Calculated properties

Q: What does GGA-PBEsol give for ScSr2O3F in P4/nmm?
A: The lowest optical phonon at the zone centre (negative if imaginary) is 49.11 cm⁻¹.

Q: What does EAM (force field) give for CoNi3 in P6_3/mmc (+2.4% biaxial strain in the (0001) plane)?
A: The energy relative to the unstrained cell is 13.71 meV/atom and the mean in-plane stress, positive in tension is 7.747 GPa.

Q: What does r²SCAN give for NiTl2Cl5 in I4mm?
A: The volume is 28.2 Å³ per atom.

Task: estimate the r2SCAN0 result for Bi2O2Se in I4/mmm (-1.5% uniaxial strain along [100]).
Answer: volume 18.1 Å³ per atom
In the lab, unstrained Bi2O2Se (I4/mmm) shows a volume of 18.49 Å³/atom (diffraction).

Q: What does HSE06 give for Al7GaP2As6 in Pm (+2% biaxial strain in the (100) plane)?
A: The longest distance from Ga to its first shell of neighbours is 2.501 Å and the strain normal to the (100) plane is -1.500 %.

Task: estimate the TPSS result for Ru3Cr in Imm2.
Answer: density of states within about 0.2 eV of the Fermi level 1.005 states/eV per atom and mean Fermi velocity 4.042 10⁵ m/s

Q: What does GGA-PBEsol give for Sn2PbS3 in P-3m1 (on the lattice of PbSn2Se3)?
A: The lowest optical phonon at the zone centre (negative if imaginary) is -97.49 cm⁻¹.

Q: What does GFN1-xTB (tight binding) give for Al5NP2As2 in R3m?
A: The volume is 19.7 Å³ per atom.

Q: What does SevenNet-l3i5 (machine-learned potential) give for MnCo7 in Fm-3m (+1% biaxial strain in the (110) plane)?
A: The volume is 10.6 Å³ per atom.

Q: What does r²SCAN give for Re2SiGe in P21?
A: The mean distance from the Re site to its 13 nearest neighbours is 2.767 Å.

Task: estimate the HISS result for IrCuN4 in Cmmm.
Answer: volume 9.9 Å³ per atom

Q: What does r²SCAN give for Cs2TaOI5 in I4mm?
A: The formation energy is -1.60 eV per atom.